Simulation summary

Formula	Space group	Case	Method	Remark	Result	measured
tetragonal Sc2AlN3	I4/mmm	ε_[110] = +1%, uniaxial	SevenNet-0+D3(BJ) (machine-learned potential)	-	strain energy Es 1.147 meV atom⁻¹; uniaxial normal stress (compression negative) 3.514 GPa	-
orthorhombic ZrSi3O8	Immm	-	DFT (PBEsol)	-	hole effective mass (harmonic mean over directions) 1.570 mₑ	-
Mg2Cd2SSeTe2	Pmm2	+1% biaxial strain in the (001) plane	DFT (PBE)	-	hole effective mass (harmonic mean over directions) 0.316 mₑ; strain energy Es 0.696 meV atom⁻¹; half-trace of the in-plane stress tensor (compression negative) 0.406 GPa	-
hexagonal ordered MoSe1.5Te0.5	P-6m2	P3m1 configuration, 15% heteroatomic pairs	PBE+D3(BJ)	-	heat of formation -0.57 eV per atom	-
orthorhombic PbSnO2	Pma2	ε_biax = +1% in the (001) plane	PBE0@PBE	doubtful: the k-points may have missed a band edge, or a crossing of bands	calculated band-gap energy 3.07 eV	-
orthorhombic Pb3ZrTi2O9	Pmm2	-	DFT (PBEsol)	-	calculated minimum direct energy gap 2.294 eV	-
rhombohedral CoF3	R-3c	-	DFT (PBE)	doubtful	mean nearest-neighbor separation 1.893 Å; cell length a 5.022 Å; unit-cell edge length c 13.02 Å; average nearest-neighbor distance at the 6-coordinate Co site 1.893 Å	a = 5.07, c = 13.3 Å (D0_12)
In3Cu3Sb2	Pmm2	-	DFT-LDA	-	volume 20.5 Å³ per atom	-
β-quartz GeO2	-	-	DFT-LDA	-	calculated minimum direct energy gap 3.198 eV	GeO2 (rutile, P42/mnm): band gap 4.68 eV (10 K, optical absorption)
tetragonal HfNbTi2O8	P422	ε_biax = -1.6% in the (100) plane	DFT (PBEsol)	doubtful: the cells may differ in a second way, such as a distortion that only some of them made, so their differences needn't come from the stated change	density ρ 6.903 g/cm3; mean nearest-neighbor separation 1.907 Å; minimum distance from Nb to its nearest neighbors 2.049 Å; d_max from Nb to its first coordination shell 2.215 Å; strain perpendicular to the (100) plane 1.630 %	-
trigonal CrMnSe2	P-3m1	under 10 GPa	DFT-LDA	not the ground state	electronic DOS in a window of about ±0.2 eV centered on the Fermi energy 0.762 states/eV per atom; spin polarisation near the Fermi level -13.10 %; largest on-site spin moment 3.460 μ_B	-
tetragonal ordered Hf0.25Zr0.75S2	I-42m	-	HSE06 hybrid DFT	-	calculated minimum direct energy gap 1.954 eV	-